Cu2InAlS4 (space group I-4) | strained cells' stresses (r2SCAN) | longitudinal elastic constant supplied to AMSET 122 GPa
cubic BaSrHfZrO6 (space group F-43m) | r²SCAN | compression modulus 161 GPa
TaGe (space group P213) | r²SCAN | ratio of the two largest principal plasma energies (smaller/larger) 1 | solar absorptivity of a planar surface 48 % | visible light transmission (VLT) at 10 nm film thickness 24 % | quasi-static Q_LSPR (−ε_1/ε_2) at 633 nm 0.00 | reflectance (633 nm) 49 % | difference in reflectivity between polarization directions at a wavelength of 633 nm 0 points
rhombohedral MnSnF6 (space group R-3) | r²SCAN | Λ at κ_cum/κ_L = 0.5 (r2SCAN phonon BTE, 300 K) 10.8 nm | τ_4ph⁻¹/τ_tot⁻¹ for heat-carrying modes (r2SCAN-BTE, T = 300 K) 20.0 %
tetragonal Tb2PtAl4Si2 (space group I4/mmm) | r²SCAN | average volume per atom 18.8 Å^3/atom
orthorhombic Nb8Mo (space group Fmmm), (133) surface plane | r2SCAN+rVV10 | workfunction 4.65 eV
rhombohedral HgCdTeS (space group R3m) | r2SCAN+rVV10 | average volume per atom 29.7 Å^3/atom
gittinsite (CaZrSi2O7) | r²SCAN | average volume per atom 12.4 Å^3/atom; vs measured: volume = 12.38 Å³/atom (diffraction)
tetragonal Sc5BS4 (space group I4/m) | r²SCAN | ΔE_f -1.87 eV/atom
monoclinic AgGaTeS (space group Cc), (20-1) surface plane | r2SCAN+rVV10 | specific surface energy 0.47 J/m^2
ferroelectric orthorhombic zirconium(IV) oxide | PBE0 | net magnetic moment μ 0.00 μ_B/atom
monoclinic Pr6Ga11NbO28 (space group C2) | r²SCAN | theoretical density 6.02 g cm⁻³ | energy relative to the most stable decomposition products 22 meV atom⁻¹
tetragonal Ru8Ir (space group I4/mmm) | r²SCAN | theoretical density 12.97 g cm⁻³ | energy relative to the most stable decomposition products 468 meV atom⁻¹ | atomisation energy per atom 5.95 eV/atom | density of states at the Fermi level 0.94 per eV per atom
triclinic Cu2InAlSe2S2 (space group P1), (01-1) surface plane | r²SCAN | specific surface energy 0.49 J/m^2
chalcopyrite zinc silicon diarsenide (space group I-42d) | MPB, on r2SCAN with the gap of HSE06 | minimum waveguide pitch (two guides, λ = 1550 nm) 1076 nm
orthorhombic NiPtSi2 (space group Pmc2_1) | r²SCAN | net magnetic moment μ 0.00 μ_B/atom